{"compound": "lithium zinc antimonide", "space_group": "F-43m, no. 216", "method": "an optimally tuned hybrid (PBE-based)", "tuned share of exact exchange at short range [%]": 22.0, "spread of the Wannier function that it's tuned on [Å²]": 5.17}
{"compound": "CsYbBr₃ (cesium ytterbium bromide)", "space_group": "Pm-3m, no. 221", "method": "r2SCAN+rVV10", "density [g/cm³]": 5.02, "energy above competing phases [meV/atom]": -27, "cohesive energy [eV/atom]": 3.67}
{"compound": "intermetallic CsAu₃", "space_group": "R-3m, no. 166", "method": "DFT (r2SCAN)", "density [g/cm³]": 9.61, "energy above competing phases [meV/atom]": -10, "cohesive energy [eV/atom]": 3.01, "states at Fermi level [per eV per atom]": 0.29}
{"compound": "Al4CS4", "space_group": "I-4", "method": "DFT (r2SCAN)", "energy of formation [eV/atom]": -1.1}
{"compound": "LiPt", "space_group": "P63/mmc", "method": "DFT-PBEsol", "phonon-limited resistivity at 300 K [μΩ cm]": 4}
{"compound": "Li₂CS₃", "space_group": "C2/c, no. 15", "method": "DFT (LDA)", "depth of absorption at 30.4 nm by TDDFT [nm]": 196.0, "depth of absorption at 58.4 nm by TDDFT [nm]": 19.4, "reflectance at 30.4 nm by TDDFT [%]": 0.15, "reflectance at 58.4 nm by TDDFT [%]": 5.5, "depth of absorption at 30.4 nm over that at 58.4 nm": 10.1}
{"compound": "lithium tungstate", "space_group": "Pnma, no. 62", "method": "hybrid DFT (HSE06)", "theoretical band gap [eV]": 6.5, "measured": "Li2WO4 (R-3): optical gap = 3.5 eV (indirect allowed Tauc fit, UV-Vis Kubelka-Munk Tauc plot)"}
{"compound": "Zr3SiO8", "space_group": "I-42m", "method": "DFT (r2SCAN)", "volume [Å³/atom]": 11}
{"compound": "TbCo2Si2", "space_group": "I4/mmm", "method": "DFT (r2SCAN)", "volume [Å³/atom]": 14, "measured": "volume = 14.82 Å³/atom (diffraction)"}
{"compound": "Hg6TlIn4", "space_group": "P4/mmm", "method": "DFT (r2SCAN)", "density [g/cm³]": 10.39, "energy above competing phases [meV/atom]": 56, "cohesive energy [eV/atom]": 1.28, "states at Fermi level [per eV per atom]": 0.48}
{"compound": "K2NiF4-type Ba₂ZrS₄", "method": "DFT (r2SCAN)", "theoretical least direct gap [eV]": 1.08}
{"compound": "SrZn(SCN)4", "space_group": "C2", "method": "DFT (r2SCAN)", "volume [Å³/atom]": 21}
{"compound": "Rb2W4O13", "space_group": "P-3", "system": "no spin", "method": "DFT (r2SCAN)", "energy of formation [eV/atom]": -2.4}
{"compound": "Rb₃GeOS₂", "space_group": "C2/m, no. 12", "method": "r2SCAN+rVV10", "volume [Å³/atom]": 28}
{"compound": "Hg2TeS", "space_group": "I-42d", "method": "r2SCAN+rVV10", "volume [Å³/atom]": 30}
{"compound": "tetragonal tin monophosphide", "method": "DFT (r2SCAN)", "density [g/cm³]": 5.55, "cohesive energy [eV/atom]": 3.33, "states at Fermi level [per eV per atom]": 0.24, "measured": "density = 5.68 g/cm³ (GeP type, tetragonal, high-pressure phase quenched to ambient, powder X-ray diffraction)"}
{"compound": "silver(II) oxide", "space_group": "P6₂22, no. 180", "method": "r2SCAN, for the best-conducting or the mean polarisation", "remark": "above a zero of ε1 at 1.98 eV that is too damped to count", "energy of the lowest plasmon for the best-conducting or the mean polarisation [eV]": 5.35}
{"compound": "CaCuN (calcium copper nitride)", "space_group": "P4/mmm, no. 123", "method": "DFT-PBEsol", "phonon-limited resistivity at 300 K along the best direction [μΩ cm]": 27.22, "ratio of the highest to the lowest resistivity by direction": 5.69, "phonon-limited resistivity at 77 K by Ziman's formula [μΩ cm]": 7.42, "rise of the phonon-limited resistivity with temperature at 300 K [% per K]": 0.40, "Drude lifetime of the electrons at 300 K [fs]": 14.4, "plasma energy in PBEsol [eV]": 2.37}
{"compound": "KCu4Se3", "space_group": "P4/mmm", "method": "r2SCAN+rVV10", "net moment [μB/atom]": 0.0}
{"compound": "intermetallic TiGaAl₂", "space_group": "I4/mmm, no. 139", "method": "r2SCAN+rVV10", "volume [Å³/atom]": 16}
{"compound": "MgPdSn", "space_group": "F-43m", "method": "DFT (r2SCAN)", "net moment [μB/atom]": 0.0}
{"compound": "GaONCl₄", "space_group": "P1, no. 1", "method": "r2SCAN+D4", "net moment [μB/atom]": 0.0}
{"compound": "intermetallic Ti₄Re₃Al", "space_group": "Im-3m, no. 229", "method": "DFT (r2SCAN)", "net moment [μB/atom]": 0.0}
{"compound": "K₂AcNb₃O₉ (potassium actinium niobium oxide)", "space_group": "P4/mmm, no. 123", "method": "DFT (r2SCAN)", "density [g/cm³]": 6.09, "energy above competing phases [meV/atom]": -9, "cohesive energy [eV/atom]": 6.29, "states at Fermi level [per eV per atom]": 0.23}
{"compound": "Nb₂MoCN₂", "space_group": "Amm2, no. 38", "method": "DFT (r2SCAN)", "net moment [μB/atom]": 0.0}
{"compound": "Zn₃PoBr₄", "space_group": "Cm, no. 8", "method": "r2SCAN+rVV10", "net moment [μB/atom]": 0.0}
{"compound": "BaTi₄S₈ (barium titanium sulfide)", "space_group": "R-3m, no. 166", "method": "DFT (r2SCAN)", "root-mean-square Fermi velocity [10⁵ m/s]": 3.47, "ratio of the middle to the lowest plasma frequency": 6.6}
{"compound": "BeIn2F4", "space_group": "Pnma", "method": "an independent-particle absorption spectrum (r2SCAN, shifted to HSE06's gap)", "birefringence at 589 nm": 0.229, "refractive index at 589 nm": 2.08, "theoretical height of the onset of absorption above the band gap [eV]": 0.32}
{"compound": "Li₄TiGeO₆", "space_group": "C2/m, no. 12", "method": "Boltzmann equation in r2SCAN", "share of the lattice thermal conductivity that is tunnelling between modes at 300 K by the Boltzmann equation in r2SCAN [%]": 21, "mean lattice thermal conductivity in r2SCAN at 300 K [W/(m K)]": 4.1, "ratio of the best direction's lattice thermal conductivity to the worst's at 300 K by the Boltzmann equation in r2SCAN": 1.85, "lattice thermal conductivity in its worst direction at 300 K by the Boltzmann equation in r2SCAN [W/(m K)]": 2.65, "mean width of the phonons, as a share of their frequency, at 300 K by the Boltzmann equation in r2SCAN [%]": 4.5}
{"compound": "intermetallic YZnGa", "space_group": "P-6m2, no. 187", "method": "DFT (LDA)", "volume [Å³/atom]": 19}
{"compound": "alpha-zirconium nitride iodide", "method": "DFT (r2SCAN)", "electron mass in the lightest direction [mₑ]": 0.30, "density-of-states mass of the electrons [mₑ]": 1.25, "electrons' distance to the next band at their edge [eV]": 1.82, "electrons' least distance to the next band, among the states near their edge [eV]": 1.70, "hole mass in the lightest direction [mₑ]": 0.19, "hole mass in the heaviest direction [mₑ]": 1.73}
{"compound": "(AsBr₃)(BrCl)₃", "space_group": "R3, no. 146", "method": "rev-vdW-DF2", "net moment [μB/atom]": 0.0}